Calculated properties

r²SCAN+rVV10 gives AgZnInTe3 (Cm) a lattice thermal conductivity along a at 300 K by the Boltzmann equation in r2SCAN of 2.29 W/(m K), a lattice thermal conductivity along b at 300 K by the Boltzmann equation in r2SCAN of 2.70 W/(m K), a lattice thermal conductivity along c at 300 K by the Boltzmann equation in r2SCAN of 2.16 W/(m K), a free path beyond which half of the heat is carried at 300 K by the Boltzmann equation in r2SCAN of 73.4 nm, a mean lattice thermal conductivity with one isotope of each element at 300 K by the Boltzmann equation in r2SCAN of 2.42 W/(m K) and a share of the heat-carrying phonons' scattering that is by four-phonon collisions at 300 K by the Boltzmann equation in r2SCAN of 29.0 %.
Boltzmann equation in the hybrid HSE06, with Zr's mass set to 178.5 predicts that rhombohedral Sr$_4$ZrO$_6$ (R-3c) (temperature: 300, mass of: Zr, mass: 178.5) has a mean lattice thermal conductivity at 300 K by the Boltzmann equation in HSE06, with one element's mass changed of 2.48 W/(m K), a lattice thermal conductivity in its best direction at 300 K by the Boltzmann equation in HSE06, with one element's mass changed of 3.23 W/(m K), a lattice thermal conductivity in its worst direction at 300 K by the Boltzmann equation in HSE06, with one element's mass changed of 2.11 W/(m K), a ratio of the best direction's lattice thermal conductivity to the worst's at 300 K by the Boltzmann equation in HSE06, with one element's mass changed of 1.53, a mean lattice thermal conductivity with one isotope of each element at 300 K by the Boltzmann equation in HSE06, with one element's mass changed of 2.49 W/(m K) and a mean width of the phonons, as a share of their frequency, at 300 K by the Boltzmann equation in HSE06, with one element's mass changed of 3.40 %.
BSE on r²SCAN gives Zn2TaN3 (Cmc21) a linear dichroism of the N K edge of 1.09 Mb and a depth of the N K edge's first peak under the conduction band by the Bethe-Salpeter equation of -1.5 eV.
r²SCANh predicts that CdCN2 (R-3m) has an energy of formation of 0.0 eV/atom.
r2SCAN meta-GGA gives calcite-type scandium orthoborate a lattice thermal conductivity along a at 300 K by the Boltzmann equation in r2SCAN of 18.34 W/(m K), a lattice thermal conductivity along b at 300 K by the Boltzmann equation in r2SCAN of 18.34 W/(m K), a lattice thermal conductivity along c at 300 K by the Boltzmann equation in r2SCAN of 17.13 W/(m K), a free path beyond which half of the heat is carried at 300 K by the Boltzmann equation in r2SCAN of 33.0 nm, a mean lattice thermal conductivity with one isotope of each element at 300 K by the Boltzmann equation in r2SCAN of 18.13 W/(m K) and a share of the heat-carrying phonons' scattering that is by four-phonon collisions at 300 K by the Boltzmann equation in r2SCAN of 4.7 %. When it is measured, the thermal conductivity is 23 W/(m K) (along c, 300 K, absolute steady-state longitudinal heat flow).
r2SCAN meta-GGA predicts that tetragonal Hf$_4$N$_5$ (I4/m) has a volume of 13 Å³/atom.
r²SCAN, from the optical spectrum predicts that rhombohedral Sc$_8$C$_3$OS$_4$ (R-3m) has a plasma energy of the free electrons of 3.74 eV.
r²SCAN's bands fitted to HSE06's (with spin-orbit coupling) predicts that Mg4TeSe3 (R3m) has a band gap of the bands used, in HSE06 with spin-orbit coupling of 2.17 eV.
r²SCAN+rVV10 gives Ba2CuGeSi2 (Fmmm) an energy of formation of -0.5 eV/atom.
time-dependent r²SCAN gives monoclinic CoOsS$_4$ (P2$_1$/c) a main peak of electron energy loss by TDDFT of 24.8 eV.
r2SCAN meta-GGA predicts that tetragonal Ti$_5$GeSb$_2$ (I4/mcm) has a volume of 18 Å³/atom.
r2SCAN meta-GGA gives CaCoN (P42/mmc) a largest atomic moment of 1.41 μB, a magnetisation of 0.00 T and a lead of parallel spins over the best other order of -249 meV per magnetic atom.
DFT (PBEsol) gives tetragonal BaAg$_2$As$_2$ (I4/mmm) an energy of formation of -0.5 eV/atom.
r²SCAN+rVV10 predicts that cubic CaTe (calcium monotelluride) (F-43m) has a shear modulus of 3.6 GPa and a Young's modulus of 10.2 GPa.
r2SCAN meta-GGA predicts that Y2Pt3Cu (P63/mmc) has a root-mean-square Fermi velocity of 4.36 10⁵ m/s, a plasma frequency along a of 2.74 eV, a plasma frequency along b of 2.74 eV and a plasma frequency along c of 4.13 eV.
DD-RSH-CAM with spin-orbit coupling predicts that tetragonal CuGa$_2$AsS$_2$ (I-4m2) has a calculated band gap of 1.4 eV.
r2SCAN meta-GGA gives Ag5Al2 (C2/c) a net moment of 0.0 μB/atom.
r²SCAN+rVV10 predicts that trigonal FeCo$_3$Al$_2$ (P-3m1) has a volume of 11 Å³/atom.
r2SCAN meta-GGA gives BaAgZn (P-6m2) a density of 5.93 g/cm³, an energy above competing phases of 20 meV/atom, a cohesive energy of 2.37 eV/atom and a states at Fermi level of 0.68 per eV per atom.
r2SCAN meta-GGA gives TaMoB2 (Amm2) a density of 11.53 g/cm³, an energy above competing phases of -5 meV/atom, a cohesive energy of 7.20 eV/atom and a states at Fermi level of 0.37 per eV per atom.
r2SCAN meta-GGA predicts that orthorhombic CsMgPO$_4$ (caesium magnesium phosphate) (Pnma) has a volume of 17 Å³/atom. As measured, it has a volume of 17.02 Å³/atom (293 K, diffraction).
r2SCAN meta-GGA predicts that tetragonal Mn$_2$FeAl$_3$ (P4/mmm) has a shear modulus of 79 GPa and a Young's modulus of 195 GPa.
HSE06 hybrid DFT gives defect chalcopyrite cadmium indium telluride a least vertical distance from the electrons' band to the next, near its edge, in HSE06, up to 5 eV of 0.62 eV.
HSE06 hybrid DFT predicts that Si5O(PO4)6 (R-3) has a calculated least direct gap of 7.89 eV.